## lead titanium zirconium oxide Pb3TiZr2O9 (space group Cmmm)
r2SCAN meta-GGA results
volume: 14 Å³ per atom

## Co4GeP (space group P-6m2)
DFT (PBE) results
volume: 11 Å³ per atom

## ZrSiO4 (space group F-43m)
DFT-LDA results
volume: 23 Å³ per atom
measured: ZrSiO4 (I41/amd): volume = 10.91 Å³/atom (diffraction)

## In2O (space group Pn-3m), at 2 GPa
r²SCAN+D3(BJ) results
volume: 20 Å³ per atom

## 21R-SiC, (0001)-plane biaxial strain: +1.2%
DFT (PBE) results
volume: 11 Å³ per atom
measured: unstrained SiC (P3m1): volume = 10.34 Å³/atom (diffraction)

## MgReSbBi (space group I4/mmm)
DFT (PBEsol) results
volume: 22 Å³ per atom

## hexagonal close-packed Re, under 10 GPa pressure
DFT (PBE) results
volume: 15 Å³ per atom
measured: Re (P63/mmc) at ambient pressure: volume = 14.71 Å³/atom (diffraction)

## CsPbI2Br (space group P4/mmm)
PET-OMat-S+D3(BJ) (machine-learned potential) results
volume: 47 Å³ per atom
measured: CsPbI2Br (P21/m): volume = 48.16 Å³/atom (295 K, diffraction)

## Cu4CoNiSn2 (space group Amm2), -2.4% uniaxial strain along [001]
DFT (PBE) results
volume: 14 Å³ per atom

## In6GaAlN8 (space group Pm), at 9 GPa
GFN1-xTB (tight binding) results
volume: 15 Å³ per atom

## strontium bismuth tantalum oxide Sr2BiTaO6 (space group Pmm2), under 8 GPa pressure
PET-OMat-S (machine-learned potential) results
volume: 16 Å³ per atom

## tantalum tungsten aluminum carbide Ta3W3Al2C4 (space group P-3m1)
PET-OMat-S (machine-learned potential) results
volume: 13 Å³ per atom

## NaLaRu2O6 (space group P4/mmm)
MACE-MPA-0 (machine-learned potential) results
volume: 12 Å³ per atom

## tin molybdenum selenide SnMoSe4 (space group P-6m2)
DFT-LDA results
volume: 22 Å³ per atom

## SnZnS2 (space group Pm), -1% uniaxial strain along [100]
r²SCAN+rVV10 results
volume: 25 Å³ per atom

## Zr7P4O8 (space group P-1)
DFT (PBE) results
volume: 16 Å³ per atom

## SrPbSn (space group P63/mmc)
MACE-MPA-0 (machine-learned potential) results
volume: 35 Å³ per atom

## B2 FeCo (space group Pm-3m)
rev-vdW-DF2 results
volume: 11 Å³ per atom
measured: volume = 11.66 Å³/atom (diffraction)

## ordered Hf0.5Ti0.5Ge (space group Amm2)
DFT (PBEsol) results
volume: 17 Å³ per atom

## RbPbI2Br (space group P4/mmm), under 3 GPa pressure
DFT (PBE) results
volume: 43 Å³ per atom

## ordered NiSi0.25Ge0.75 (space group Pm)
DFT (PBE) results
volume: 13 Å³ per atom

## strontium barium lead sulfide SrBaPb2S6 (space group I-42m), under 2 GPa pressure
DFT-LDA results
volume: 26 Å³ per atom

## cadmium tin oxide CdSnO2 (space group P4mm)
r²SCAN+rVV10 results
volume: 17 Å³ per atom

## ordered In0.75Ga0.25Se (space group P3m1), (0001)-plane biaxial strain: -1%
PET-OMAD-S+D3(BJ) (machine-learned potential) results
volume: 26 Å³ per atom

## hafnium iridium silicide HfIrSi2 (space group Pmma)
PET-OMat-S (machine-learned potential) results
volume: 16 Å³ per atom

## ordered MgTe0.25Se0.75 (space group R3m), (0001)-plane biaxial strain: -1%
RPBE results
volume: 29 Å³ per atom

## SnTe (space group R3m)
PET-OMat-S (machine-learned potential) results
volume: 33 Å³ per atom
measured: SnTe (Fm-3m): volume = 31.55 Å³/atom (diffraction)

## InVP2Br2 (space group P-6m2), (0001)-plane biaxial strain: +1%
DFT-LDA results
volume: 22 Å³ per atom

## magnesium manganese sulfide MgMn2S4 (space group Fd-3m)
SevenNet-0 (machine-learned potential) results
volume: 19 Å³ per atom

## tin rhenium sulfide SnReS4 (space group P3m1)
rev-vdW-DF2 results
volume: 21 Å³ per atom

## MgGeO3 (space group C2/m), -0.75% uniaxial strain parallel to [100]
PET-MAD-S 1.6 (machine-learned potential) results
volume: 11 Å³ per atom
measured: unstrained MgGeO3 (C2/c): volume = 10.88 Å³/atom (293 K, diffraction)

## RbSrLaTeO6 (space group F-43m), (111)-plane biaxial strain: +1.6%
PET-OMAD-S (machine-learned potential) results
remark: doubtful: the cells may differ in a second way, such as a distortion that only some of them made, so their differences needn't come from the stated change
volume: 16 Å³ per atom